DFT results

gadolinium tantalate [I4₁/a] was studied in hybrid DFT (HSE06), where its computed minimum direct band gap equals 6.40 eV.

Within hybrid DFT (HSE06), lanthanum metaphosphate [C222₁] is found to have a computed minimum direct band gap of 7.51 eV and a computed fundamental gap including spin–orbit effects of 7.51 eV.

Within hybrid DFT (HSE06), Na2ZnGeO4 [Pc] is found to have a computed minimum direct band gap of 4.61 eV.

MgCdSi₂P₄ [I-4] was studied in hybrid DFT (HSE06), where its computed minimum direct band gap equals 2.09 eV.

zircon-type hafnium silicate was studied in hybrid DFT (HSE06), where its computed minimum direct band gap equals 7.61 eV, its mass density equals 6.94 g/cm^3 and its E_compound − E_competing phases equals -22 meV/atom. Experimentally, it has a density of 6.97 g/cm³ (hafnon, calculated from X-ray cell, synthetic).

Within hybrid DFT (HSE06), Ba₄(CN₂)N₂ [Pnma] is found to have a computed minimum direct band gap of 2.12 eV.

Within hybrid DFT (HSE06), La3Ga5SnO14 [P321] is found to have a computed minimum direct band gap of 5.31 eV. Experiment gives La3Ga5SnO14 (P321) a band gap of 4.6 eV (UV-vis absorption edge).

orthorhombic calcium zirconate was studied in hybrid DFT (HSE06), where its computed minimum direct band gap equals 5.66 eV.

Within hybrid DFT (HSE06), Al2(CN2)3 [R-3c] is found to have a computed minimum direct band gap of 4.20 eV.

Cu₂HgGeTe₄ [I-42m] was studied in HSE06+D3, where its computed minimum direct band gap equals 0.56 eV, its computed fundamental gap including spin–orbit effects equals 0.25 eV, its mass density equals 6.92 g/cm^3 and its E_compound − E_competing phases equals -14 meV/atom. Experiment gives it a density of 6.783 g/cm³ (stannite, 300 K, X-ray).

KScSe2 [R-3m] was studied in hybrid DFT (HSE06), where its computed minimum direct band gap equals 3.11 eV, its computed fundamental gap including spin–orbit effects equals 2.18 eV, its mass density equals 3.84 g/cm^3 and its E_compound − E_competing phases equals -120 meV/atom.

La₂FeGaO₆ [P2₁/c] was studied in hybrid DFT (HSE06), where its computed minimum direct band gap equals 3.71 eV and its computed fundamental gap including spin–orbit effects equals 3.70 eV.

BaO₃ [Aea2] was studied in hybrid DFT (HSE06), where its computed minimum direct band gap equals 4.60 eV.

Within HSE06+D3, ZnInAsSe [R3m] is found to have a computed minimum direct band gap of 1.11 eV, a computed fundamental gap including spin–orbit effects of 0.97 eV, a mass density of 5.56 g/cm^3 and an E_compound − E_competing phases of 50 meV/atom.

BaCaZnS₃ [Pnma] was studied in hybrid DFT (HSE06), where its computed minimum direct band gap equals 3.22 eV, its mass density equals 3.74 g/cm^3 and its E_compound − E_competing phases equals 20 meV/atom.

Within hybrid DFT (HSE06), Ba₅Bi₂O₂ [Pnma] is found to have a computed minimum direct band gap of 1.46 eV and a computed fundamental gap including spin–orbit effects of 0.94 eV.